1. MoP (space group P-6m2), -1.5% uniaxial strain along [1-100]: LDA average volume per atom 13.9 Å³/atom; vs lab value: unstrained MoP (P-6m2): volume = 14.35 Å³/atom (diffraction)
2. TiW3 (space group Cmmm): PBEsol electron-phonon resistivity at 300 K 9.2 uOhm cm
3. hexagonal-diamond germanium (space group P6_3/mmc), 3 GPa: PBEsol calculated VBM–CBM gap 0.00 eV
4. indium (space group I4/mmm), -2.4% strain applied along the [100] axis: PBEsol average volume per atom 25.5 Å³/atom; vs lab value: unstrained In (I4/mmm): volume = 26.14 Å³/atom (diffraction)
5. rock-salt magnesium sulfide, biaxially strained by +1% in the (001) plane: PBEsol hole effective mass (harmonic mean over directions) 0.483 m_e, ΔE vs. the undeformed cell 1.785 meV atom⁻¹, half-trace of the in-plane stress tensor (compression negative) 1.620 GPa
6. AlBaGeH (space group P3m1): PET-MAD-S 1.6 (machine-learned potential) (remark: without LO-TO splitting) highest-frequency Γ mode without LO–TO splitting 1305 cm-1; vs lab value: highest zone-centre phonon = 1250 cm⁻¹ (powder, infrared and inelastic neutron scattering)
7. ordered Hf0.5Zr0.25Ti0.25N (space group P4mm): r2SCAN average volume per atom 11.3 Å³/atom
8. Heusler GaPd2Sc: PBEsol mass per unit volume 8.711 g/cm³, ⟨dNN⟩ 2.727 Å, lattice constant a 6.297 Å, average nearest-neighbor distance at the 8-coordinate Pd site 2.727 Å; vs lab value: a = 6.346 Å (quoted from Dwight and Kimball)
9. smithsonite (zinc carbonate): MS2 hole effective mass (harmonic mean over directions) 1.694 m_e
10. Ru2Pt (space group P-3m1): rev-vdW-DF2 average volume per atom 14.2 Å³/atom
11. ScAlN2 (space group R-3m), on the lattice of InAlN2: PBEsol ⟨dNN⟩ 2.158 Å, average nearest-neighbor distance at the 6-coordinate Sc site 2.241 Å
12. boron subphosphide (space group R-3m): PBEsol minimum optical phonon frequency ω_min at the Γ point (imaginary modes negative) 323.9 cm-1, lattice thermal conductivity (κxx + κyy + κzz)/3 at 300 K 195.2 W/m·K, lattice thermal conductivity perpendicular to the c axis at 300 K 203.3 W/m·K, phonon thermal conductivity along the c-axis at 300 K 179.1 W/m·K, isotopically pure lattice thermal conductivity κ_pure at 300 K, averaged over x, y and z 219.0 W/m·K; vs lab value: thermal conductivity = 0.38 W/(cm K) (rhombohedral), thermal conductivity = 0.38 W/(cm K) (polycrystal, 298 K, impure oligocrystalline sample)
13. α-tantalum hemicarbide (space group P-3m1), +3% strain applied along the [0001] axis: PBEsol electron-phonon resistivity at 300 K 15.9 uOhm cm; vs lab value: unstrained Ta2C (P-3m1): resistivity = 49 μΩ cm (293 K)
14. ε-hafnium dihydride (space group I4/mmm): PBE density of states within about 0.2 eV of the Fermi energy 0.169 states/eV per atom, mean magnitude of the group velocity on the Fermi surface 5.012 10⁵ m/s, Drude plasma energy ħω_p averaged over directions 4.057 eV, ab-plane unscreened plasma frequency 4.019 eV, Drude ħω_p (c-axis component) 4.131 eV, ρ0λ averaged over transport directions 18.66 10⁻¹⁶ Ω m²
15. fluorite-type strontium chloride, 1.5 GPa: LDA Voigt–Reuss–Hill shear modulus 17.74 GPa, VRH-averaged elastic modulus E 47.69 GPa, elastic stiffness coefficient c11 90.68 GPa, elastic stiffness coefficient c12 30.97 GPa, elastic stiffness coefficient c44 12.35 GPa; vs lab value: SrCl2 (Fm-3m) at ambient pressure: C11 = 70.2 GPa (195 K, ultrasonic pulse echo), C44 = 9.72 GPa; SrCl2 (fluorite, Fm-3m) at ambient pressure: shear modulus = 14.69 GPa (300 K, Hill average from single-crystal constants, resonance), C12 = 16 GPa (single crystal, 300 K, ultrasonic)
16. SrBr2 (space group Fm-3m), on the lattice of SrCl2: GW (G0W0@LDA) calculated VBM–CBM gap 6.19 eV
17. chalcopyrite silver gallium selenide: PBEsol elastic stiffness coefficient c33 70.94 GPa, elastic stiffness coefficient c44 23.38 GPa, Hill-averaged Poisson ratio 0.361, longitudinal sound speed in the polycrystalline material 3.855 km s⁻¹, aggregate shear-wave velocity VS 1.800 km s⁻¹, Debye temperature from elastic constants 208.2 K; vs lab value: C33 = 70.7 GPa (inelastic neutron scattering), C44 = 21.2 GPa (inelastic neutron scattering), Debye temperature = 156 K (chalcopyrite)
18. AlB2-type yttrium diboride (space group P6/mmm), 4 GPa: PET-OMAD-S (machine-learned potential) elastic stiffness coefficient c44 162.2 GPa, Hill-averaged Poisson ratio 0.163, longitudinal sound speed in the polycrystalline material 8.285 km s⁻¹, aggregate shear-wave velocity VS 5.256 km s⁻¹, Debye temperature from elastic constants 761.4 K
19. LaRu2Si2 (space group I4/mmm): PW91 average volume per atom 18.0 Å³/atom
20. YAuO2 (space group P63/mmc): GLLB-SC calculated min. direct gap 4.777 eV
21. GaN2Y (space group P3m1): PET-OMat-S (machine-learned potential) elastic stiffness coefficient c44 27.09 GPa, Hill-averaged Poisson ratio 0.376, longitudinal sound speed in the polycrystalline material 5.670 km s⁻¹, aggregate shear-wave velocity VS 2.527 km s⁻¹, Debye temperature from elastic constants 343.0 K
22. Al2PSb (space group P3m1), at 1 GPa: PBE (remark: doubtful: the gap is so narrow that the bands may be inverted) effective mass of electrons 0.17 m_e
23. AlBN4Sc2 (space group R3m): PW91 (remark: doubtful: it includes the strain energy of another functional's geometry) E_f -1.10 eV per atom
24. cesium auride (space group Pm-3m), -2.4% strain applied along the [001] axis: PBEsol mass per unit volume 7.624 g/cm³, ⟨dNN⟩ 3.601 Å, shortest Au nearest-neighbour distance 3.601 Å, maximum distance from Au to its first-shell neighbors 3.601 Å, mean transverse normal strain 0.811 %; vs lab value: unstrained CsAu (CsCl type, Pm-3m): density = 7.065 g/cm³